Computed values

crystal; symmetry; case; method; remark; result; measured
Mg2CuZn; Cmcm; -; r²SCAN; -; energy of formation -0.1 eV per atom; -
Ta8Mo; I4/mmm; -; r²SCAN; -; "shear modulus 71 GPa; Young's modulus 191 GPa"; -
β-GaS; P63/mmc; -; G0W0 with the Wannier-Mott model (from r²SCAN); estimated for the indirect exciton, with the direct one at 3.00 eV, and with the binding by the Wannier-Mott model; calculated optical gap by G0W0 and the Bethe-Salpeter equation 2.75 eV; band gap 2.5 eV
orthorhombic MgSiN2; Pna21; -; a fit to the RPA's screening (on r²SCAN's bands); -; inverse range of the screening 1.40 Å⁻¹; -
La4Ir2Te; R-3m; -; r²SCAN+D4; -; net moment 0.0 μB per atom; -
NdPd2Si; Pnma; (110) surface; r²SCAN; -; work function 3.6 eV; -
OsPtSb6; C2/m; -; r²SCAN+rVV10; -; bulk modulus 106 GPa; -
Mg2HgZnS4; I-42m; -; a hybrid's calculation of manganese's light (HSE06 ΔSCF on r²SCAN+U's structure, scaled to measurement); -; energy of Mn²⁺'s emission 2.14 eV; -
AgCuZnSnTe4; I-4; carriers: holes; HSE06 with spin-orbit coupling where it matters, at 300 K; -; density-of-states mass of the holes in HSE06 0.60 mₑ; -
ScInSe2; R-3m; -; G0W0 with spin-orbit coupling; -; calculated band gap 0.9 eV; -
MgCd2Te2S; Cmc21; -; r²SCAN+rVV10; -; bulk modulus 47 GPa; -
cubic BAs; F-43m; -; HSE06 with spin-orbit coupling where it matters, averaged at 300 K, over all directions; -; mean hole mass in HSE06 0.33 mₑ; -